GW (G0W0 from PBEsol) predicts that tetragonal CaTiO3 (space group #99) (using the PbTiO3 cell parameters) has a calculated direct band gap of 5.036 eV. As measured, unstrained CaTiO3 (orthorhombic perovskite, Pnma) has a smallest direct gap of 3.5 eV (Gamma-Gamma, approximate).
MEAM (force field) gives 27R-SiC (under uniaxial strain of +4.5% in the [0001] direction) a V/N of 10.7 Å3/atom. In the lab, unstrained SiC (27-layer polytype, R3m) shows a volume of 10.34 Å³/atom (diffraction).
SevenNet-0 (machine-learned potential) predicts that Mg2ZnO3 (space group I4/mmm) (+1.6% uniaxial strain along [100], other dimensions held) (remark: without LO-TO splitting) has a top zone-centre optical mode of 548 cm^-1.
SevenNet-0 (machine-learned potential) gives orthorhombic LuTaO4 (space group #65) (remark: without LO-TO splitting) a top zone-centre optical mode of 768 cm^-1.